Calculated properties

compound	space group	system	functional	remark	result	measured
Y2O2BrCl	P4mm	-	GGA-PBE	-	density 4.218 g/cm³; mean distance to the nearest neighbour 2.531 Å; mean distance from Cl to its 18 nearest neighbours 3.691 Å; mean distance from Br to its 18 nearest neighbours 3.749 Å	-
Na3Ta2NbO9	P-3m1	-	GGA-PBE	-	formation energy -2.61 eV/atom	-
InGaAlAs3	P3m1	(11-20) surface, 4.2 Å film	HSE06	-	electron affinity 3.34 eV	-
B2 AlRh	Pm-3m, no. 221	(110) slab, 6.4 Å thin film	GGA-PBE	-	work function 4.74 eV	-
L12 PdNi3	Pm-3m, no. 221	(111) slab, 4.2 Å thin film	r²SCAN	-	magnetic moment 0.66 μB/atom	-
anatase HfO2	I41/amd	(001) surface, 13.1 Å film	HSE06@PBE	-	ionization potential 7.12 eV	-
orthorhombic Y4SeSTe4	Imm2, no. 44	neutral interstitial O atom, 30-atom simulation cell	HSE06@PBE	-	calculated widest gap near the Fermi level 1.390 eV; calculated gap between filled and empty levels 1.390 eV	-
wurtzite MgO	-	(10-10) slab, 14.3 Å thin film	LDA	doubtful: it includes the strain energy of another functional's geometry	surface energy 1.49 J/m2	MgO (Fm-3m): mean surface energy 1 J/m² (298 K)
O3-type CrNaS2	-	(11-20) slab, 3.5 Å thin film	BLYP	-	magnetic moment 0.75 μB/atom	-
cubic Al4Ni3Co	Im-3m, no. 229	substitutional Sn impurity at the Al site, 1-in-16 replacement	optB88-vdW	-	density of states within about 0.4 eV of the Fermi level 0.556 states/eV per atom; net spin moment of the cell 0.042 μB; largest spin moment on one atom 0.009 μB	-
4H-SiC	P63mc	B substituting for Si (site 1 of 2), 25% B	WC	-	calculated widest gap near the Fermi level 0.434 eV; calculated gap between filled and empty levels 0.000 eV	undoped SiC (4H polytype, P63mc): band gap 3.26 eV
monoclinic PtSnS2Se2	P2/m, no. 10	neutral Se-site vacancy, supercell size: 24 atoms, reference: pure elements	PET-MAD-S 1.6+D3(BJ) (machine-learned potential)	-	formation energy 2.12 eV	-
monoclinic SnZrS4	P2/m, no. 10	2D slab, thickness of 4 layers	HSE03	-	ionization potential 6.91 eV	-
monoclinic GeSi11	Cm, no. 8	-	AM05	-	calculated widest gap near the Fermi level 0.320 eV; calculated gap between filled and empty levels 0.320 eV	-
monoclinic AlGaN2	Cm, no. 8	-	GGA-PBE	-	shortest distance between two atoms 1.897 Å	-
cubic AlPtMo6	Pm-3, no. 200	-	GGA-PBE	-	lattice constant a 4.991 Å; density 10.66 g/cm³; mean distance to the nearest neighbour 2.534 Å; mean distance from Pt to its 12 nearest neighbours 2.800 Å	-
Na3AgIn2	Fd-3m	neutral In-on-Na antisite, 24-atom cell	r²SCAN	-	mean outward shift of the defect site's first shell of neighbours -0.057 Å; largest shift of a host atom 0.109 Å	-
monoclinic ReMoS4	Cm, no. 8	-	PBE+D3(BJ)	-	volume 17.0 Å³/atom	-
theta-Al2O3	-	-	GGA-PBEsol	-	mean distance from Al to its 4 nearest neighbours 1.832 Å	-
trigonal HfSSe	P3m1, no. 156	neutral S-site vacancy, in-plane strain: +1% biaxial, plane: (0001), cell size: 27 atoms, μi = μi(pure element)	GGA-PBE	doubtful: it includes the strain energy of another functional's geometry	formation energy 3.81 eV	-
Sc3AlN4	Pm-3m	-	GGA-PBE	-	lattice constant a 4.436 Å; density 4.144 g/cm³; mean distance to the nearest neighbour 2.218 Å; mean distance from Al to its 6 nearest neighbours 2.218 Å	-
monoclinic TiHfS4	C2/c, no. 15	-	r2SCAN+D3(BJ)	-	calculated smallest direct gap 0.851 eV	-
Bi2Sb2Se3STe2	Pm	-	PBE+D3(BJ)	-	formation energy -0.26 eV/atom	-
monoclinic GeSi2O6	C2, no. 5	substitutional Al impurity at the Si site, 25% Al doping	PBE+D3	-	calculated widest gap near the Fermi level 3.882 eV; calculated gap between filled and empty levels 0.000 eV	-